DFT results

r2SCAN+rVV10 gives Hg2AgTlS4 (I-4) a mean atomic volume of 25.4 Å3/atom.
r2SCAN+rVV10 predicts that TiLiP2Se6 (C2) has an E_form of -0.68 eV atom⁻¹.
r²SCAN gives GdNi2As2 (P4/nmm) (remark: the magnetic order is undecided) a largest site-resolved magnetic moment of 7.06 Bohr magnetons, a saturation magnetisation μ_0M_s of 0.00 T, a magnitude of the spin polarization at the Fermi level of 0.0 % and an energetic preference for ferromagnetism over the lowest-lying alternative ordering of -3 meV per magnetic atom.
r²SCAN predicts that Li4CrMn2P3 (Cmme) has a mean atomic volume of 14.9 Å3/atom.
HSE06 gives SnHgCs2Po4 (I-42m) a calculated min. direct gap of 1.36 eV.
r²SCAN gives D019 Ni3Zr (P6_3/mmc) (NM calculation) a mean atomic volume of 12.8 Å3/atom. Measurements on Ni3Zr (P63/mmc) find a volume of 13.13 Å³/atom (diffraction).
r2SCAN+U gives RuCrMg2O6 (R3) a mean atomic volume of 10.3 Å3/atom.
r²SCAN predicts that VScN2 (R-3m) has a mass per unit volume of 5.14 g/cm3, an energy above the convex hull of competing phases of 53 meV atom⁻¹ and an E_coh per atom of 6.28 eV atom⁻¹.
r2SCAN+D4 gives N5S5Cl (C2/c) a net magnetization of 0.00 Bohr magnetons per atom.
r2SCAN+rVV10 gives Cs4AsI (P21/m) an E_form of -0.90 eV atom⁻¹.
r2SCAN+D4 predicts that germanium monoarsenide (GeAs) (P3m1) has a calculated offset of the lowest direct gap above the band gap E_g in a free-standing single layer of 0.55 eV, an isolated-layer ionization energy IE (work function if metallic) of 5.54 eV, a work function difference ΔΦ between the two faces of a free-standing layer of 0.10 eV, a calculated ΔE_g (free-standing 1L − bulk) of 1.14 eV and an areal magnetization of an isolated monolayer of 0 μB per nm².
r²SCAN predicts that ReO3-type HfCaF6 has a Debye sound velocity of 2.53 km/s, a maximum speed of sound in any direction of 6.78 km/s, a minimum sound velocity over all directions of 1.55 km/s, a polycrystalline acoustic impedance of 18.5 MRayl and a Cahill–Watson–Pohl κ_L,min at T = 300 K of 0.74 W m⁻¹ K⁻¹.
r2SCAN+rVV10 predicts that BiTlK2 (Fm-3m) has a mass per unit volume of 5.76 g/cm3, an energy above the convex hull of competing phases of 80 meV atom⁻¹ and an E_coh per atom of 2.01 eV atom⁻¹.
r²SCAN predicts that Li2AgF4 (I4/mmm) has a mean atomic volume of 17.1 Å3/atom.
r²SCAN gives TiLiF4 (I-4m2) an E_form of -3.47 eV atom⁻¹.
r2SCAN+rVV10 gives AuCl (Cmcm) an E_form of -0.26 eV atom⁻¹. As measured, AuCl (I41/amd) has a formation enthalpy of -34.7 kJ/mol (298.15 K).
an optimally tuned hybrid (PBE-based, with a spin-orbit correction) gives zinc-blende InP (F-43m) a min. direct gap minus E_g (optimally tuned hybrid DFT) of 0.00 eV.
r²SCAN predicts that GaIr2Nb2Sb (I-42d) has a mass per unit volume of 11.12 g/cm3, an energy above the convex hull of competing phases of -67 meV atom⁻¹ and an E_coh per atom of 6.10 eV atom⁻¹.
the Bethe-Salpeter equation (on r2SCAN's bands) predicts that YLiSiO4 (Pnma) has a Bethe-Salpeter binding energy E_b of the first singlet exciton of 0.797 eV, an energy of the first bright exciton relative to the lowest singlet exciton of 196 meV, an E(first non-dark singlet) − E(S_1) of 196 meV, a total oscillator strength f_tot of the first bright exciton of 0.18 per nm³, a lowest bright exciton oscillator strength for optimally polarised light of 0.5 per nm³ and an exciton singlet–triplet splitting of 67.8 meV.
r²SCAN gives K4Cr5Se7S3 (Cm) a mean atomic volume of 23.3 Å3/atom.
r²SCAN predicts that MoCr3Si8 (P4/mmm) has a mean atomic volume of 12.1 Å3/atom.
r2SCAN+rVV10 predicts that Be4OF6 (P6_3mc) has a mean atomic volume of 10.0 Å3/atom.
r²SCAN predicts that GaHg2AgF6 (P-1) has a mass per unit volume of 7.88 g/cm3, an energy above the convex hull of competing phases of 10 meV atom⁻¹ and an E_coh per atom of 3.13 eV atom⁻¹.
r²SCAN gives PbPdLu (P6_3mc) a mean atomic volume of 22.5 Å3/atom.